Computed values

With r²SCAN, we obtain for the BrCsF₂Sn (0 1 0) surface in Cm, No. 8 (7.1 Å thick film) a theoretical smallest direct gap of 3.655 eV.

Calculations on the HfO₈SiTi₂ (0 1 0) surface in Imm2, No. 44 (9.7 Å thick film) with N12-SX yield a theoretical smallest direct gap of 2.774 eV.

With HSE06, we obtain for the CaCl₃Rb (1 0 1) surface in P4/mbm, No. 127 (6.5 Å thick film) a theoretical smallest direct gap of 5.623 eV.

With HISS, we obtain for KLiO in Cmce, No. 64 a theoretical smallest direct gap of 4.824 eV.

With LDA, we obtain for BeMgSe₂ in P3m1, No. 156 a theoretical smallest direct gap of 2.536 eV.

Calculations on the CdHg₂SSe₂ (1 0 0) surface in Cmc2₁, No. 36 (6.4 Å thick film) with HISS yield a theoretical smallest direct gap of 2.651 eV.

With BEEF-vdW, we obtain for the HfLi₂Na₂O₄ (0 0 1) surface in C2/m, No. 12 (12.2 Å thick film) a theoretical smallest direct gap of 2.749 eV.

Calculations on the MgO₄SnZn₂ (0 1 0) surface in Cm, No. 8 (6.7 Å thick film) with HSE06 yield a theoretical smallest direct gap of 3.241 eV.

Calculations on the (010) surface of Cs2Al2P2S in C2/m (7.9 Å film) with HSE06 yield a theoretical smallest direct gap of 2.396 eV.

Calculations on a sheet of ZrTeS4 in P2/m (1 layer) with LDA yield a theoretical smallest direct gap of 1.231 eV.

With HSE06, we obtain for CaCl₆SbTl in P312, No. 149 a theoretical smallest direct gap of 4.155 eV.

Calculations on the Pb₅Se₃Te₂ (0 1 0) surface in Immm, No. 71 (12.5 Å thick film) with HISS+SOC yield a theoretical smallest direct gap of 0.763 eV.

With r2SCAN+rVV10, we obtain for the Bi₂MgNi₂Zr (1 1 0) surface in I-42d, No. 122 (4.4 Å thick film) a theoretical smallest direct gap of 0.375 eV.

With OFR2, we obtain for O₄TiZr in P-42₁m, No. 113 a theoretical smallest direct gap of 2.527 eV. In the lab, O4TiZr (alloy, Pbcn) shows a band gap of 3.65 eV (diffuse reflectance at room temperature).

Calculations on Cd₂CsKSb₂ in P-3m1, No. 164 with HISS yield a theoretical smallest direct gap of 0.992 eV and a direction-averaged hole mass mh (harmonic mean) of 0.120 mₑ.

With HSE06, we obtain for the LiO (0 0 1) surface in Pnma, No. 62 (9.2 Å thick film) a theoretical smallest direct gap of 4.028 eV. Experiment gives bulk LiO (P63/mmc) an optical gap of 3.0 eV (powder, 295 K, UV/Vis diffuse reflectance).

Calculations on the ClLi (1 0 1) surface in P4₂/mnm, No. 136 (10.1 Å thick film) with LDA yield a theoretical smallest direct gap of 5.449 eV. As measured, bulk ClLi (rock salt, Fm-3m) has a band gap of 9.4 eV (mostly low-temperature values).

Calculations on the Cl₂IK₃ (11-20) surface in P-3m1, No. 164 (11.4 Å thick film) with N12-SX yield a theoretical smallest direct gap of 4.388 eV.

Calculations on a 2D sheet of BiHO₆Se₂ in Cc, No. 9 (2L) with HSEsol+SOC yield a theoretical smallest direct gap of 4.083 eV and a direction-averaged hole mass mh (harmonic mean) of 2.024 mₑ.